Calculated properties

GGA-PBEsol gives Ga substituting for Pb (next to 2 Se and 4 Te) in Pb2Sn4Se3Te3 in P2/m (1 in 4) a lattice constant a of 7.436 Å, a lattice constant b of 4.292 Å, a lattice constant c of 10.70 Å, a mean distance from the doped site to its 6 nearest neighbours of 3.019 Å and a change in volume per atom of -2.212 %. PW91 gives Ga replacing Al (Ga(Al)) in Co2AlSi2 (cobalt aluminum silicide) in P-3m1, no. 164 (sublattice concentration 1/6) (remark: doubtful: it includes the strain energy of another functional's geometry) a substitution energy of 0.7 eV. GGA-PBE predicts that Mg4Zn3O7 in C2/m has a lattice constant a of 9.609 Å, a lattice constant b of 4.280 Å and a lattice constant c of 6.771 Å. LDA gives the (110) surface of Ti2CuAl in Pmmm (6.9 Å film) (remark: doubtful: it includes the strain energy of another functional's geometry) a surface energy of 2.0 J/m². PBE+D3(BJ) predicts that Ca2FeO3Cl in P4/nmm, no. 129 has a volume of 14 Å³ per atom. As measured, it has a volume of 14.44 Å³/atom (diffraction). PBE+D3(BJ) predicts that Ga4TeSeS2 in P3m1 has a lattice constant a of 3.774 Å and a lattice constant c of 15.84 Å. GGA-PBE predicts that the (11-20) surface of CaAl2Si2 (calcium aluminum silicide) in P-3m1, no. 164 (4.2 Å thick) has a mean distance to the nearest neighbour of 2.574 Å, a distance between the film's outermost nuclei of 2.441 Å and a shortest distance between two atoms of 2.472 Å. LDA predicts that a neutral Te-on-Se antisite defect (Te(Se)) in a sheet of Bi2Te2Se (with -1% equibiaxial in-plane strain applied to a 35-atom cell) has an ionization potential of 5.5 eV. GGA-PBEsol predicts that Sr replacing Ce (Sr(Ce)) in CeLaH4 (cerium lanthanum hydride) in R-3m, no. 166 (14.3% Sr substitution) has a lattice constant a of 3.895 Å, a lattice constant c of 19.11 Å, a mean distance from the doped site to its 8 nearest neighbours of 2.483 Å and a change in volume per atom of 1.359 %. GGA-PBEsol gives anticotunnite Na2S (remark: doubtful: it includes the strain energy of another functional's geometry) a formation energy of -1.0 eV per atom. Experimentally, Na2S (Fm-3m) has a formation enthalpy of -373.2 kJ/mol (298 K). GGA-PBEsol predicts that a neutral Mn vacancy (V(Mn)) (next to 4 Ni) in Mn3PtNi2Sb3 (manganese platinum nickel antimonide) in P3m1, no. 156 (simulation box of 36 atoms) has a mean outward shift of the defect site's first shell of neighbours of 0.075 Å and a largest shift of a host atom of 0.077 Å. GGA-PBE gives TiGeSi in F222, no. 22 a lattice constant a of 4.934 Å, a lattice constant b of 8.470 Å, a lattice constant c of 8.698 Å, a density of 5.430 g/cm³, a mean distance to the nearest neighbour of 2.596 Å and a shortest distance between two atoms of 2.594 Å. r²SCAN predicts that a (010)-oriented ordered NbAs0.75P0.25 surface in Cm, no. 8 (6.8 Å thick) (remark: doubtful) has a work function of 4.0 eV. r²SCAN gives a two-dimensional crystal of SnSb2Te4 in R-3m, no. 166 (1L) an electron affinity of 4.1 eV. GGA-PBEsol predicts that Hf2PtNiGe2 (hafnium platinum nickel germanide) in R3m, no. 160 has a formation energy of -0.9 eV per atom. GGA-PBEsol predicts that a (0001)-oriented Lu surface in P63/mmc, no. 194 (16.1 Å thick) has a density of states within about 0.2 eV of the Fermi level of 2.045 states/eV per atom. GGA-PBE gives ordered Hf0.25Zr0.75C in Cmmm, no. 65 a volume of 13 Å³ per atom. GGA-PBE gives a neutral N vacancy (V(N)) (site 1 of 2) in β-Si3N4 (28-atom cell, N-rich growth conditions) (remark: doubtful: it includes the strain energy of another functional's geometry) a formation energy of 5.3 eV. GGA-PBE predicts that the (101) surface of CaCo2Ge2 in I4/mmm (3.7 Å film) has a mean distance to the nearest neighbour of 2.419 Å, a distance between the film's outermost nuclei of 3.442 Å and a shortest distance between two atoms of 2.288 Å. PBE+D4 predicts that InGaBi2 in P-4m2 has a mean Fermi velocity of 6.755 10⁵ m/s. PET-OMat-S+D3(BJ) (machine-learned potential) gives Bi4AsTe4Br in C2/m, no. 12 a shear modulus (Hill average) of 17.71 GPa and a Young's modulus (Hill average) of 46.45 GPa. WC gives P replacing O (P(O)) (site 1 of 2) in ordered Sn0.5Si0.5O2 in C2221, no. 20 (sublattice concentration 1/16) a theoretical widest gap near the Fermi level of 1.183 eV and a theoretical gap between filled and empty levels of 1.183 eV. GGA-PBE predicts that ZrSnS4 (zirconium tin sulfide) in Imma, no. 74 has a lattice constant a of 7.396 Å, a lattice constant b of 7.423 Å, a lattice constant c of 10.70 Å, a density of 3.825 g/cm³, a mean distance to the nearest neighbour of 2.576 Å and a mean distance from Sn to its 6 nearest neighbours of 2.607 Å. PW91 predicts that a (100)-oriented FeB-type TiSi surface (6.5 Å thick) has a theoretical band gap of 0.0 eV. Measurements on bulk TiSi (Pnma) find a band gap of 0 eV (metallic, no gap). PW91 predicts that the (001) surface of IrPt4 in I4/m (5.9 Å film) has a density of states within about 0.2 eV of the Fermi level of 1.845 states/eV per atom. GGA-PBEsol predicts that SnPbSi3Ge5 in Cm has a formation energy of 0.1 eV per atom. GGA-PBE gives the (100) surface of FePtGeSi in P21 (4.7 Å film) (remark: doubtful) a surface energy of 0.9 J/m². r2SCAN+D3(BJ)-ATM predicts that As2SSeBrCl in Pm, no. 6 has a volume of 24 Å³ per atom. GGA-PBEsol gives a (110)-oriented cubic InP surface in F-43m, no. 216 (6.3 Å thick) (remark: doubtful: it includes the strain energy of another functional's geometry) a surface energy of 0.7 J/m². When it is measured, the surface energy is 0.86 J/m² ((110) face, fracture surface energy). r²SCAN gives the (010) surface of HfPtSi2 in Pmc21 (13.6 Å film) a density of states within about 0.2 eV of the Fermi level of 0.502 states/eV per atom. r²SCAN gives Ga substituting for Zn in perovskite KZnF3 in Pm-3m (25% Ga) a lattice constant a of 4.093 Å, a mean distance from the doped site to its 6 nearest neighbours of 2.059 Å and a change in volume per atom of 3.229 %. GGA-PBE predicts that Ga replacing Ge (Ga(Ge)) in a sheet of GeTe (12.5% Ga substitution) (remark: doubtful) has a work function of 4.1 eV.